At the r2SCAN level, an Al substitutional on Ni (AlNi) (next to 8 Cu and 4 Ni) in Cu<sub>6</sub>Ni<sub>5</sub>Rh in P2/m (1 in 10) shows a unit-cell parameter a of 4.386 angstrom, a cell parameter along the b axis of 5.030 angstrom, a cell length c of 6.182 angstrom, a doped-site bond distance d<sub>avg</sub>, averaged over the 12 nearest neighbours of 2.527 angstrom and a lattice volume change on a per-atom basis of 0.732 %.
At the r2SCAN level, MgTaTi in P4/nmm shows a unit-cell parameter a of 3.285 angstrom and a cell length c of 10.69 angstrom.
At the PBEsol level, a Mg substitutional on Mn (MgMn) in AgMnSe<sub>2</sub> in R3m (1 in 7) (remark: not the ground state) shows a unit-cell parameter a of 3.722 angstrom, a cell length c of 20.74 angstrom, a doped-site bond distance d<sub>avg</sub>, averaged over the 6 nearest neighbours of 2.686 angstrom and a lattice volume change on a per-atom basis of 1.410 %.
At the PBEsol level, GaPb11S2Te10 in P1 shows a unit-cell parameter a of 8.853 angstrom, a cell parameter along the b axis of 8.943 angstrom and a cell length c of 11.81 angstrom.
At the r2SCAN level, a Hg substitutional on In (HgIn) in InMgPt<sub>2</sub> in P4/mmm (1 in 8) shows a unit-cell parameter a of 4.175 angstrom, a cell length c of 3.787 angstrom, a doped-site bond distance d<sub>avg</sub>, averaged over the 12 nearest neighbours of 2.870 angstrom and a lattice volume change on a per-atom basis of -0.022 %.
At the r2SCAN level, a C substitutional on B (CB) in BNiRh<sub>2</sub>Y in P2/m (1 in 6) shows a unit-cell parameter a of 3.969 angstrom, a cell parameter along the b axis of 4.178 angstrom, a cell length c of 4.178 angstrom, a doped-site bond distance d<sub>avg</sub>, averaged over the 6 nearest neighbours of 2.014 angstrom and a lattice volume change on a per-atom basis of -0.174 %.
According to r2SCAN, AsBaY in I4/mmm has a unit-cell parameter a of 4.667 angstrom, a cell length c of 17.23 angstrom, a density of 5.330 g/cc, a nearest-neighbor distance averaged over all atoms of 3.203 angstrom and a mean As–neighbor distance (4 nearest neighbors) of 3.061 angstrom.
At the r2SCAN level, a Sn substitutional on Ti (SnTi) in Hf<sub>5</sub>N<sub>6</sub>Ti in P-6m2 (1 in 4) shows a unit-cell parameter a of 3.123 angstrom, a cell length c of 16.23 angstrom, a doped-site bond distance d<sub>avg</sub>, averaged over the 6 nearest neighbours of 2.255 angstrom and a lattice volume change on a per-atom basis of 1.213 %.
At the PBEsol level, Pb8S5Se3 in P-1 shows a unit-cell parameter a of 4.228 angstrom, a cell parameter along the b axis of 9.463 angstrom and a cell length c of 11.19 angstrom.
According to r2SCAN, a Ga substitutional on Si (GaSi) (site 1 of 2) in AgCaLaSi<sub>3</sub> in Fmmm (1 in 12) has a unit-cell parameter a of 8.375 angstrom, a cell parameter along the b axis of 8.768 angstrom, a cell length c of 14.55 angstrom, a doped-site bond distance d<sub>avg</sub>, averaged over the 3 nearest neighbours of 2.431 angstrom and a lattice volume change on a per-atom basis of 0.783 %.
At the r2SCAN level, an Y substitutional on Ca (YCa) in Ca<sub>2</sub>P<sub>3</sub>Rh<sub>7</sub>Sc in I-4m2 (1 in 4) shows a unit-cell parameter a of 4.001 angstrom, a cell length c of 26.17 angstrom, a doped-site bond distance d<sub>avg</sub>, averaged over the 15 nearest neighbours of 3.064 angstrom and a lattice volume change on a per-atom basis of -0.136 %.
According to r2SCAN, a Se substitutional on P (SeP) in Al<sub>4</sub>AsPSb<sub>2</sub> in Pmm2 (1 in 4) has a unit-cell parameter a of 4.199 angstrom, a cell parameter along the b axis of 8.360 angstrom, a cell length c of 5.832 angstrom, a doped-site bond distance d<sub>avg</sub>, averaged over the 4 nearest neighbours of 2.598 angstrom and a lattice volume change on a per-atom basis of 0.886 %.
At the PBEsol level, Rh<sub>3</sub>V<sub>2</sub> in Immm shows a unit-cell parameter a of 2.705 angstrom, a cell parameter along the b axis of 3.575 angstrom, a cell length c of 13.77 angstrom, a density of 10.24 g/cc, a nearest-neighbor distance averaged over all atoms of 2.577 angstrom and a shortest nearest-neighbor distance of 2.554 angstrom.
According to r2SCAN, InPd<sub>4</sub>Sc<sub>2</sub>Zn in R-3m has a unit-cell parameter a of 4.541 angstrom and a cell length c of 22.32 angstrom.
According to r2SCAN, a Ga substitutional on Cd (GaCd) in Cd<sub>2</sub>SeTe<sub>3</sub>Zn<sub>2</sub> in P-4m2 (1 in 8) has a unit-cell parameter a of 4.385 angstrom, a cell length c of 12.53 angstrom, a doped-site bond distance d<sub>avg</sub>, averaged over the 4 nearest neighbours of 2.765 angstrom and a lattice volume change on a per-atom basis of -0.086 %.
According to r2SCAN, Pd5AgP in P4/mmm has a unit-cell parameter a of 3.931 angstrom and a cell length c of 6.923 angstrom.
At the r2SCAN level, AlAsNi<sub>5</sub> in P4/mmm shows a unit-cell parameter a of 3.616 angstrom and a cell length c of 6.341 angstrom.
At the r2SCAN level, a Hf substitutional on Sc (HfSc) in Ag<sub>3</sub>Mg<sub>2</sub>Sc<sub>2</sub> in R-3m (1 in 8) shows a unit-cell parameter a of 4.825 angstrom, a cell length c of 21.32 angstrom, a doped-site bond distance d<sub>avg</sub>, averaged over the 10 nearest neighbours of 2.990 angstrom and a lattice volume change on a per-atom basis of -0.201 %.
At the HSE06 level, Cd substituting for V in TaVO5 in Pnma (1 in 4) shows a unit-cell parameter a of 12.28 angstrom, a cell parameter along the b axis of 5.582 angstrom, a cell length c of 7.031 angstrom, a doped-site bond distance d<sub>avg</sub>, averaged over the 4 nearest neighbours of 2.134 angstrom and a lattice volume change on a per-atom basis of 4.999 %.
According to r2SCAN, SnSi4C in Cm has a unit-cell parameter a of 10.28 angstrom, a cell parameter along the b axis of 3.697 angstrom and a cell length c of 12.43 angstrom.
According to r2SCAN, Sb substituting for As in Sc4AsTe3 in Cmmm (1 in 4) has a unit-cell parameter a of 8.279 angstrom, a cell parameter along the b axis of 11.65 angstrom, a cell length c of 4.089 angstrom, a doped-site bond distance d<sub>avg</sub>, averaged over the 6 nearest neighbours of 2.891 angstrom and a lattice volume change on a per-atom basis of 1.383 %.
According to r2SCAN, Ge<sub>2</sub>MgNa<sub>4</sub>Se<sub>6</sub> in C2 has a unit-cell parameter a of 7.725 angstrom, a cell parameter along the b axis of 11.97 angstrom and a cell length c of 7.094 angstrom. Experimentally, it has a = 7.722, b = 11.994, c = 7.096 Å (on the paper's own axes).
At the r2SCAN level, a Mo substitutional on Sc (MoSc) (5-fold site) in Sc<sub>5</sub>Te<sub>3</sub> in P6<sub>3</sub>/mcm (1 in 20) shows a unit-cell parameter a of 8.524 angstrom, a cell length c of 5.770 angstrom, a doped-site bond distance d<sub>avg</sub>, averaged over the 5 nearest neighbours of 2.838 angstrom and a lattice volume change on a per-atom basis of -0.943 %.
According to r2SCAN, CrH<sub>6</sub>Sc<sub>2</sub> in Fm-3m has a unit-cell parameter a of 6.539 angstrom.
At the PBEsol level, a Sb substitutional on Sn (SbSn) (3-fold site) in Sn<sub>4</sub>Sr<sub>3</sub>Zn<sub>2</sub> in C2/m (1 in 12) shows a unit-cell parameter a of 11.94 angstrom, a cell parameter along the b axis of 4.663 angstrom, a cell length c of 9.046 angstrom, a doped-site bond distance d<sub>avg</sub>, averaged over the 3 nearest neighbours of 2.987 angstrom and a lattice volume change on a per-atom basis of 0.094 %.
At the r2SCAN+rVV10 level, a Br substitutional on Se (BrSe) (site 1 of 2) in Se<sub>2</sub>Ta<sub>2</sub>Te<sub>4</sub>W in P3m1 (1 in 8) shows a unit-cell parameter a of 3.554 angstrom, a cell length c of 21.24 angstrom, a doped-site bond distance d<sub>avg</sub>, averaged over the 3 nearest neighbours of 2.672 angstrom and a lattice volume change on a per-atom basis of 0.402 %.
At the r2SCAN level, CuV<sub>3</sub> in Cmmm shows a unit-cell parameter a of 3.083 angstrom, a cell parameter along the b axis of 3.901 angstrom, a cell length c of 8.489 angstrom, a density of 7.039 g/cc, a nearest-neighbor distance averaged over all atoms of 2.486 angstrom and a shortest nearest-neighbor distance of 2.486 angstrom.
At the r2SCAN level, Ta11W in Cmmm shows a unit-cell parameter a of 4.655 angstrom, a cell parameter along the b axis of 13.97 angstrom, a cell length c of 6.585 angstrom, a density of 16.87 g/cc, a nearest-neighbor distance averaged over all atoms of 2.827 angstrom and a shortest nearest-neighbor distance of 2.807 angstrom.
At the r2SCAN level, a Ti substitutional on Zr (TiZr) in AlAu<sub>2</sub>Zr in Fm-3m (1 in 8) shows a unit-cell parameter a of 6.586 angstrom, a doped-site bond distance d<sub>avg</sub>, averaged over the 8 nearest neighbours of 2.730 angstrom and a lattice volume change on a per-atom basis of -1.096 %.
According to r2SCAN, a Cd substitutional on Pd (CdPd) (site 1 of 6) in Co<sub>4</sub>Pd<sub>3</sub> in P3m1 (16.7% Cd) has a unit-cell parameter a of 2.670 angstrom, a cell length c of 29.75 angstrom, a doped-site bond distance d<sub>avg</sub>, averaged over the 12 nearest neighbours of 2.750 angstrom and a lattice volume change on a per-atom basis of 2.501 %.
According to r2SCAN+D3(BJ), NbS<sub>6</sub>Sn<sub>2</sub> in R-3 has a unit-cell parameter a of 6.341 angstrom, a cell length c of 17.45 angstrom, a density of 4.286 g/cc, a nearest-neighbor distance averaged over all atoms of 2.506 angstrom and a mean interlayer spacing ⟨d⟩ of 5.815 angstrom.
According to r2SCAN, a Cu substitutional on Rh (CuRh) in Rh<sub>3</sub>Ti<sub>5</sub> in Im-3m (1 in 12) has a unit-cell parameter a of 6.204 angstrom, a doped-site bond distance d<sub>avg</sub>, averaged over the 8 nearest neighbours of 2.684 angstrom and a lattice volume change on a per-atom basis of -0.079 %.